Ti2Ru4PtAl3 in Cm, Zn_Al (next to 3 Al, 8 Ru and 3 Ti), sublattice concentration 1/9
functional: r2SCAN
substitution energy: 1.79 eV

Y3Cu4Si2 in C2/m
functional: HSE06
remark: doubtful: it includes the strain energy of another functional's geometry
energy of formation: -0.56 eV per atom

BeZnS2 in Pmc21, (010) face, 12.5 Å thin film
functional: mTASK
electron affinity: 1.54 eV

Nb2WSe2Te4 in P3m1
functional: HSE03
density of states within about 0.4 eV of the Fermi level: 0.523 states/eV per atom

Cu8Se in I4/mmm, (100) face, 7.8 Å thin film
functional: PET-MAD-S 1.6 (machine-learned potential)
surface energy: 1.12 J/m²

tetragonal LaNbO4, Ce_La, 25% Ce substitution
functional: PBEsol
lattice constant a: 5.359 Å
lattice constant c: 11.45 Å
mean distance from the doped site to its 8 nearest neighbours: 2.458 Å
change in volume per atom: -0.779 %

CuGe4 in P3121
functional: PBEsol
calculated band gap: 0.00 eV

Ir2NiO6 in P42/mnm, (001) face, 13.9 Å thin film
functional: PBEsol+DMFT
largest lasting moment of a d shell in the paramagnet: 1.811 μB
largest instantaneous moment of a d shell: 1.879 μB

YRhPdIn in F-43m, (110) face, 7.0 Å thin film
functional: HSE06
density of states within about 0.2 eV of the Fermi level: 0.543 states/eV per atom

AlB2-type MgB2 in P6/mmm, Br substituting for B, 1 in 48
functional: HSE06
density of states within about 0.4 eV of the Fermi level: 0.146 states/eV per atom

Li2MgTiO4 in I-4m2, (100) face, 10.1 Å thin film
functional: WC
remark: doubtful: it includes the strain energy of another functional's geometry
surface energy: 0.87 J/m²

Mg7Y3Ru in P63/mmc, Ni substituting for Ru, 1 in 4
functional: PBEsol
substitution energy: 0.20 eV

RuSn in Pm-3m, neutral H_i, 32-atom supercell
functional: r2SCAN
largest shift of a host atom: 0.099 Å

ScPbIO6 in P312, neutral I_i, 27-atom supercell
functional: PBEsol
calculated widest gap near the Fermi level: 0.606 eV
calculated gap between filled and empty levels: 0.000 eV

Fe3Ir8 in C2/m
functional: PBEsol
volume: 13.3 Å³ per atom

RaIn2P2 in P63/mmc, neutral V_Ra, 30-atom supercell
functional: r2SCAN
calculated gap between filled and empty levels: 0.000 eV

Co4Ni5 in I4/mmm, (001) face, 6.9 Å thin film
functional: MACE-MPA-0 (machine-learned potential)
surface energy: 2.52 J/m²

Sc2Zr2Ag in I4/mmm
functional: SevenNet-l3i5 (machine-learned potential)
volume: 22.4 Å³ per atom

Rh2S3 in Pbcn
functional: r2SCAN
volume: 15.8 Å³ per atom
measured: volume 15.54 Å³/atom (diffraction)

Y4SeS3Te2 in C2
functional: HSE06
bulk modulus: 48 GPa

ZrSnSe4, isolated sheet
functional: TASK
ionization potential: 6.46 eV

W2TiMoTe8 in P-6m2, neutral Ti_W, 36-atom supercell
functional: rVV10
density of states within about 0.4 eV of the Fermi level: 0.460 states/eV per atom

LiMgN in F-43m, neutral V_N, 48-atom supercell
functional: HSE06
remark: doubtful
net spin moment of the cell: 0.250 μB
largest spin moment on one atom: 0.004 μB

Ta10W in C2/m, (001) face, 6.2 Å thin film
functional: HSE06
remark: doubtful: it includes the strain energy of another functional's geometry
surface energy: 3.09 J/m²